DFT results

Cu2SiS3 (Cmc2_1, orthorhombic) (-1% biaxial strain in the (001) plane) was studied in r2SCAN meta-GGA (remark: without LO-TO splitting), where its highest-frequency Γ mode without LO–TO splitting equals 563 cm^-1.
Within vdW-DF-cx, Sr2TeI2 (P-3m1) (+2% biaxial strain in the (0001) plane, other dimensions held) is found to have an elastic strain energy of 4.679 meV/atom and a mean in-plane stress (negative in compression) of 0.857 GPa.
Zr3V3SiAs2 (P-62m, hexagonal) was studied in r2SCAN meta-GGA, where its atomic volume equals 17 Å³/atom.
When As2S3 (P21/c) is measured, the volume is 23.14 Å³/atom (diffraction). As2S3 (Pmn2_1, orthorhombic) was studied in PET-MAD-S 1.6+D3(BJ) (machine-learned potential), where its atomic volume equals 26 Å³/atom.
Within r2SCAN meta-GGA, YNi2Ge (P6_3/mmc, hexagonal) (remark: doubtful: two programs disagree under PBEsol) is found to have a lattice parameter c of 9.130 Å.
ScGaN2 (P4/nmm) was studied in DFT-LDA, where its ΔE_f equals -1.3 eV/atom.
In2Al3PAs4 (I-4m2, tetragonal) (at 2 GPa) was studied in r2SCAN meta-GGA, where its lattice constant a equals 4.066 Å, its lattice parameter c equals 28.77 Å, its ρ_calc equals 4.478 g/cm^3, its nearest-neighbor distance averaged over all atoms equals 2.459 Å, its shortest In nearest-neighbour distance equals 2.589 Å and its longest In bond length in the first coordination shell equals 2.591 Å.
Within HSE06 hybrid DFT, Ta2NbPd6Al3 (Cmmm, orthorhombic) is found to have an atomic volume of 15 Å³/atom.
ScTaAl4 (F-43m, cubic) was studied in BEEF-vdW, where its DOS within ~0.2 eV of E_F equals 0.278 states/eV per atom.
Fr2CsK3I6 (C2/m) was studied in r2SCAN meta-GGA, where its lowest optical-branch frequency at the BZ center (negative for an imaginary mode) equals 29.28 cm^-1, its ε_∞ (isotropic average) equals 2.723 and its n_avg (long-wavelength limit, mean over directions) equals 1.650.
Within SG4, YSeO (Cmce, orthorhombic) (on the lattice of YSO) is found to have a theoretical band gap E_g of 0.0 eV.
Within DFT (PBEsol), CaLuSeS (R3m, rhombohedral) is found to have an elastic tensor component C13 of 53.71 GPa, an elastic tensor component C33 of 121.6 GPa, an elastic tensor component C44 of 66.68 GPa, a Poisson's ratio (Hill) of 0.235, a longitudinal wave velocity of the polycrystalline aggregate of 4.751 km/s and a S-wave velocity of the polycrystalline material of 2.797 km/s.
Within SevenNet-0 (machine-learned potential), AlNiCu (P4mm, tetragonal) is found to have an atomic volume of 12 Å³/atom.
Within DFT (PBEsol), SnSi3 (Fmm2) (remark: without LO-TO splitting) is found to have a highest-frequency Γ mode without LO–TO splitting of 474 cm^-1.
Within PET-OMat-S (machine-learned potential), CaYPS (R3m) is found to have a Hill shear modulus of 44.61 GPa, a VRH-averaged elastic modulus E of 109.1 GPa, an elastic tensor component C11 of 125.4 GPa, an elastic tensor component C12 of 35.92 GPa, an elastic tensor component C13 of 38.66 GPa and an elastic tensor component C33 of 114.6 GPa.
ScPdP (F-43m) was studied in WC, where its conduction-band effective mass equals 0.60 m_0.